First-principles data

Compound	Symmetry	experimental value	Theory	Result
monoclinic CuRuSe4	P21/c, No. 14	-	r²SCAN	volume 19 Å³/atom
chalcopyrite CuGaTe2	-	thermal conductivity = 6.7 W/(m K) (300 K, less the electrons' part, lattice part), thermal conductivity = 0.064 W/(cm K) (chalcopyrite)	r2SCAN+rVV10	lattice thermal conductivity along a at 300 K by the Boltzmann equation in r2SCAN 13.16 W/(m K); lattice thermal conductivity along b at 300 K by the Boltzmann equation in r2SCAN 13.16 W/(m K); lattice thermal conductivity along c at 300 K by the Boltzmann equation in r2SCAN 13.14 W/(m K); free path beyond which half of the heat is carried at 300 K by the Boltzmann equation in r2SCAN 193.6 nm; mean lattice thermal conductivity with one isotope of each element at 300 K by the Boltzmann equation in r2SCAN 13.42 W/(m K); share of the heat-carrying phonons' scattering that is by four-phonon collisions at 300 K by the Boltzmann equation in r2SCAN 15.9 %